BiPbSbTe4 [#160] by r²SCAN => calculated bandgap energy 0.77 eV
BeZnSiO4 [#24] by HSE => calculated direct gap Eg^dir 6.08 eV
InYO2 [#194] by GGA-PBE => net magnetization 0.00 μB/atom
Ca2Ir3Si [R-3m] by r²SCAN => formation energy from the elements -0.70 eV per atom
Mg3Na2K3H12 [#166] by r²SCAN => mean atomic volume 13.3 Å^3/atom
AlLiKRbF6 [#216] by G₀W₀@r2SCAN => offset of the lowest direct bandgap above the fundamental bandgap in one-shot GW before excitonic corrections 0.00 eV
PdFeLiF6 [#102] by r²SCAN => net magnetization 0.33 μB/atom
RbAu(IO3)4 [C2] by r2SCAN+rVV10 => mean atomic volume 15.8 Å^3/atom; vs experiment: volume 16.34 Å³/atom (293 K, diffraction)